Compound; Symmetry; Case; experimental value; Method; Remark; Highest zone-center phonon [cm-1]
ordered Cs0.5Rb0.5HS; Pm; +1.5% biaxial strain in the (100) plane; -; HSE06 hybrid DFT; "doubtful: the differences between the cells may be largely numerical noise or rounding; without LO-TO splitting"; 2686
calcium pyroantimonate; C2/m; -; -; DFT (PBEsol); without LO-TO splitting; 818
Ge4Sn2S4TeSe; Cm; -1% biaxial strain in the (001) plane; -; DFT (PBEsol); without LO-TO splitting; 248
tetragonal potassium niobate; -; +2% uniaxial strain along [001]; unstrained KNbO3 (orthorhombic perovskite, Amm2): highest zone-centre phonon = 600 cm⁻¹ (ceramic, 300 K, Raman); DFT-LDA; without LO-TO splitting; 594
3R-copper indium oxide; -; -1.5% uniaxial strain along [11-20]; unstrained CuInO2 (3-layer polytype, R-3m): highest zone-centre phonon = 678 cm⁻¹ (powder, Raman); HSE06 hybrid DFT; without LO-TO splitting; 678
ordered Mg0.5Zn0.5S0.25Te0.75; Pmm2; -; -; DFT (PBEsol); without LO-TO splitting; 336
MgTe; F-43m; -1% uniaxial strain along [110]; unstrained MgTe (phase not stated): zone-centre TO phonon = 235 cm⁻¹ (300 K, Raman spectroscopy); r2SCAN meta-GGA; without LO-TO splitting; 241
CsCu2Cl2I; P21/m; -; -; r2SCAN meta-GGA; without LO-TO splitting; 234
CoPt2Cu; P4/mmm; -; -; optPBE-vdW; without LO-TO splitting; 238
InHOSe; P2_1/m; -; -; DFT (PBEsol); without LO-TO splitting; 3291
Co2Ga3; P-3m1; -; -; SevenNet-l3i5 (machine-learned potential); without LO-TO splitting; 270
InAl6P6As; R3m; on the lattice of GaAl6P6As; -; r2SCAN meta-GGA; without LO-TO splitting; 500